As measured, unstrained CsPbBr2Cl (alloy, Pnma) has a band gap of 2.59 eV. Within GW (G0W0@PBE), CsPbBr2Cl (P4/mmm) (+1% biaxial strain in the (110) plane) is found to have a computed bandgap energy of 2.34 eV.
In the lab, unstrained BaSe3 (BaS3 type, P-421m) shows a density of 5.52 g/cm³ (X-ray powder diffraction). In the lab, unstrained BaSe3 (P-421m) shows a = 7.28, c = 4.25 Å (powder, Guinier X-ray diffraction). BaSe3 (P-42_1m) (+3% uniaxial strain along [100]) was studied in PBEsol, where its c-axis lattice parameter equals 4.110 Å, its calculated density equals 5.715 g/cm³, its mean nearest-neighbor separation equals 2.628 Å, its shortest Ba–neighbor distance in the first coordination shell equals 3.304 Å, its distance from barium to the furthest atom in its first coordination sphere equals 4.110 Å and its average transverse strain equals -1.021 %.
TiNb2TaO8 (Pm) (+1.6% biaxial strain in the (010) plane) was studied in PBEsol, where its density of electronic states g(E) within roughly 0.4 eV on either side of the Fermi level equals 0.468 states/eV per atom, its strain energy per atom equals 6.180 meV per atom and its average in-plane stress (tensile positive) equals 5.733 GPa.
Within MACE-MPA-0+D3(BJ) (machine-learned potential), MgAgPO4 (Cmcm) is found to have an average volume per atom of 11.3 A^3/atom.
Within WC, LiAg (P3m1) (+3% uniaxial strain along [11-20]) (remark: doubtful) is found to have a strain energy per atom of 0.178 meV per atom.
Within r²SCAN, rorisite (CaFCl) (+3.6% biaxial strain in the (100) plane, other dimensions held) is found to have a m_e* of 0.72 m_e.
CdPbSSe (R3m) was studied in PBEsol, where its computed lowest direct band-gap energy E_dir equals 1.512 eV.
Ga2AlP3 (P3m1) (+2.4% biaxial strain in the (0001) plane) was studied in PBE0@PBE, where its computed bandgap energy equals 2.68 eV.
YInN2 (P4/nmm) was studied in PBE, where its average volume per atom equals 14.0 A^3/atom.
As measured, Ga2AlN3 (alloy, P63mc) has a band gap of 4.09 eV (film, photoluminescence peak). Within PBEsol+D3(BJ), Ga2AlN3 (Cc) is found to have a computed bandgap energy of 2.56 eV.
Hf2Mo2CN (Cmmm) (+2% biaxial strain in the (010) plane) was studied in MACE-MPA-0 (machine-learned potential), where its average volume per atom equals 14.5 A^3/atom.
Ge3ZrO8 (I-42m) was studied in PBEsol, where its average volume per atom equals 10.0 A^3/atom.
A 2D sheet of PbSnO2 (+2% uniaxial strain in its plane, at right angles to a shortest lattice vector) was studied in MS2, where its m_e* equals 0.47 m_e.
In the lab, MgSiAs2 (I-42d) shows an optical gap of 1.83 eV (at an unstated temperature). Within HSE06, MgSiAs2 (P3m1) is found to have a computed bandgap energy of 0.00 eV.
Within LDA, BiSbSe2Te (R3m) is found to have an E_form of -0.20 eV atom⁻¹.
Within SevenNet-0 (machine-learned potential), In2AlN3 (Cmc2_1) is found to have an average volume per atom of 14.1 A^3/atom.
Measurements on NaI (Fm-3m) find a band gap of 5.9 eV (at an uncertain temperature). Within PBEsol, NaI (Pm-3m) is found to have a computed lowest direct band-gap energy E_dir of 2.657 eV.
Within PBE+D3(BJ), Sn3Ge3Si2 (Pmm2) (+2% uniaxial strain along [010], other dimensions held) is found to have a strain energy per atom of 3.559 meV per atom and a tension-positive uniaxial stress of 2.072 GPa.
Within HSE06@PBE, SnSiO4 (C2221) (+2.4% uniaxial strain along [100], other dimensions held) is found to have a computed bandgap energy of 4.72 eV.
Within PBEsol, YSc (P-6m2) (+1.5% uniaxial strain along [0001]) (remark: without LO-TO splitting) is found to have a highest-frequency Γ mode without LO–TO splitting of 183 cm⁻¹.
Within PBEsol, BaSrTi2O6 (Cm) (-1.5% uniaxial strain along [010], other dimensions held) is found to have a strain energy per atom of 2.947 meV per atom and a tension-positive uniaxial stress of -5.037 GPa.
TaIr3 (Pm-3m) (on the lattice of ZrIr3) was studied in revPBE, where its computed bandgap energy equals 0.00 eV.
ReMoS2Se2 (P3m1) was studied in PBEsol, where its computed bandgap energy equals 0.00 eV.
In experiments on TiO2 (P42/mnm), the volume is 10.39 Å³/atom (300 K, diffraction). Within PBE, TiO2 (P4_2/nmc) is found to have an average volume per atom of 10.2 A^3/atom.